{"formula": "TiWAl₂", "sg": "P4/mmm", "xc": "r2SCAN meta-GGA", "average volume per atom [A^3/atom]": 15.6}
{"formula": "ordered Mg₀.₅Zn₀.₅O", "sg": "R3m", "case": "+1.5% biaxial strain in (0001), no Poisson relaxation", "xc": "DFT (PBEsol)", "E_strained − E_unstrained [meV/atom]": 4.008, "average in-plane stress (tensile positive) [GPa]": 4.487}
{"formula": "zinc-blende BP", "sg": "F-43m", "case": "-3% uniaxial strain along [111], other dimensions held", "measured": "BP (F-43m): smallest direct gap = 4.25 eV (film, photo- and electroreflectance)", "xc": "GW (G₀W₀@PBE)", "computed lowest direct band-gap energy E_dir [eV]": 3.999}
{"formula": "AlB2-type HfB2", "sg": "P6/mmm", "case": "-2.4% uniaxial strain along [0001], other dimensions held", "measured": "unstrained HfB2 (hexagonal, P6/mmm): resistivity = 8.8 μΩ cm (298 K), resistivity = 9 μΩ cm", "xc": "r2SCAN meta-GGA", "ρ_ab (phonon-limited, 300 K) [μΩ cm]": 4.329, "phonon-limited resistivity along the c axis at 300 K [μΩ cm]": 5.443, "dimensionless electron–phonon coupling λ_el-ph": 0.131, "electron MFP at 300 K [nm]": 49.98}